Computed values

| compound | space group | system | measured | functional | remark | result |
|---|---|---|---|---|---|---|
| MgBaH4 | Cmcm | (110) facet, film 3.9 angstroms in thickness | - | GGA-PBEsol | - | surface energy 0.55 J/m² |
| CuY2Mg3 | P6_3/mmc | (10-10) facet, film 5.1 angstroms in thickness | - | SG4 | doubtful: it includes the strain energy of another functional's geometry | surface energy 1.03 J/m² |
| SrPdP | P213 | (001) surface, 12.7 Å film | - | BLYP | - | work function 2.92 eV |
| Ga2IrCr | Fm-3m | (110) facet, film 6.4 angstroms in thickness | - | HSE | - | theoretical band gap 0.00 eV |
| RhRuLaAs2 | I-4m2 | - | - | r2SCAN-L | - | density of states within about 0.4 eV of the Fermi level 0.586 states/eV per atom |
| Mo2CoB2 | Immm | - | a = 3.166, b = 4.568, c = 7.091 Å (powder XRD, on the paper's own axes) | r²SCAN | - | lattice constant a 3.154 Å; lattice constant b 4.538 Å; lattice constant c 7.079 Å; density 8.930 g/cm³; mean distance to the nearest neighbour 2.087 Å; shortest distance between two atoms 1.867 Å |
| ZnAu5Sr | I-4m2 | (100) facet, film 3.6 angstroms in thickness | - | r2SCAN+SOC | doubtful: it includes the strain energy of another functional's geometry | surface energy 1.02 J/m² |
| Y6SiAs2Se3 | C2/m | - | - | HISS | - | density of states within about 0.4 eV of the Fermi level 0.239 states/eV per atom |
| Sr2MnO3F | P4/nmm | (100) surface, 5.7 Å film | - | HSE12s | not the ground state | net magnetic moment 0.57 μB per atom |
| AlZnCu2Se4 | I-42m | neutral Se self-interstitial, supercell of 32 atoms | - | HISS | - | density of states within about 0.4 eV of the Fermi level 0.364 states/eV per atom |
| In4NP3 | Pmm2 | - | - | r²SCAN | - | lattice constant a 4.008 Å; lattice constant b 8.098 Å; lattice constant c 5.625 Å |
| ScAlNb2O8 | Cm | neutral O vacancy (site 8 of 8), 36-atom cell, from the pure elements | - | MS-B86bl | doubtful: it includes the strain energy of another functional's geometry | formation energy 5.56 eV |
| magnesium orthosilicate | Fddd | In substitutional on Si, 1-in-4 replacement | - | HSEsol | - | net spin moment of the cell 1 μB |
| Au2Cu | I4/mmm | (001) surface, 5.5 Å film | - | AM05 | - | work function 4.88 eV |
| hexagonal mercuric oxide | - | Bi substitutional on Hg, 1-in-12 replacement | undoped HgO (Pnma): band gap = 2.21 eV (300 K) | HSE | - | theoretical widest gap near the Fermi level 1.593 eV; theoretical gap between filled and empty levels 0.000 eV |
| ZnCuPt2Sc4 | - | film, in (11-20) orientation,, around 9 Å thick, {110} surface in the parent cubic setting | - | GGA-PBEsol | - | lattice constant a 7.969 Å; lattice constant b 7.970 Å; mean distance to the nearest neighbour 2.682 Å; height between the outermost atoms 7.134 Å |
| Al3PdIr2Zr3 | P-62m | (10-10) facet, film 12.3 angstroms in thickness | - | MACE-MPA-0 (machine-learned potential) | - | surface energy 1.88 J/m² |
| β-CsBiS2 | P21/c | neutral S vacancy (6-fold site), 32-atom cell, from the pure elements | - | r²SCAN | - | formation energy 1.82 eV |
| ZnNaRbS2 | C2/c | - | - | DSH | - | theoretical widest gap near the Fermi level 4.522 eV; theoretical gap between filled and empty levels 4.522 eV |
| AlGa3N2As2 | Cm | (010) facet, film 8.9 angstroms in thickness | - | DFT-LDA | - | electron affinity 4.49 eV |
| Al3Pd4Ti | R-3m | - | - | mBEEF | - | density of states within about 0.4 eV of the Fermi level 0.467 states/eV per atom |
| CoZrSi3 | Cmmm | neutral Si vacancy (site 3 of 3), 50-atom supercell, referenced to the pure elements | - | GGA-PBEsol | - | formation energy 2.56 eV |
| InScSi2O7 | Imma | - | - | r²SCAN | - | volume 9.4 Å³ per atom |
| Y3Fe4Ga4 | I-42m | neutral Ga vacancy, 33-atom cell | - | r²SCAN | - | mean outward shift of the defect site's first shell of neighbours 0.056 Å; largest shift of a host atom 0.645 Å |